| Crystal | Space group | System | Functional | Result | observed |
|---|---|---|---|---|---|
| Nb8Fe2PdSb4 | C2, #5 | - | DFT-r2SCAN | a 11.62 Å; b-axis lattice constant 10.55 Å; lattice parameter c 4.918 Å | - |
| WRh3 | P6_3/mmc, #194 | Ti_W, 1 in 6 | DFT-r2SCAN | a 5.459 Å; lattice parameter c 4.344 Å; average of the 12 shortest interatomic distances from the doping site 2.718 Å; atomic volume change ΔΩ/Ω_0 -0.155 % | - |
| YPd5Si | P4/mmm, #123 | - | DFT-r2SCAN | a 4.011 Å; lattice parameter c 7.096 Å | - |
| BaSrAg2P2 | P-3m1 | Te substituting for P, 1 in 8 | DFT-r2SCAN | a 4.493 Å; lattice parameter c 8.754 Å; average of the 3 shortest interatomic distances from the doping site 2.856 Å; atomic volume change ΔΩ/Ω_0 3.277 % | - |
| orthorhombic LaInO3 | Pnma | - | DFT-HSE06 | a 5.940 Å; b-axis lattice constant 8.242 Å; lattice parameter c 5.716 Å | a = 5.94, b = 8.216, c = 5.723 Å (295 K, diffraction, on the paper's own axes) |
| La4Zn3Ga | R-3m, #166 | - | DFT-r2SCAN | a 5.312 Å; lattice parameter c 26.06 Å; density ρ 6.425 g/cm3; mean nearest-neighbour (NN) spacing 3.235 Å; min. internuclear distance 3.216 Å | - |
| Hf2RuSi2 | P4/mbm, #127 | - | DFT-r2SCAN | a 6.279 Å; lattice parameter c 4.101 Å | - |
| chalcopyrite magnesium silicon phosphide | I-42d, #122 | Mo_Mg, 6.25% Mo | DFT-r2SCAN | a 5.675 Å; lattice parameter c 10.33 Å; average of the 4 shortest interatomic distances from the doping site 2.373 Å; atomic volume change ΔΩ/Ω_0 -0.316 % | - |